Computed values

* InNNd3 (Pm-3m): r2SCAN+rVV10 V/N 25.7 A^3/atom [measured: volume 24.70 Å³/atom (diffraction)]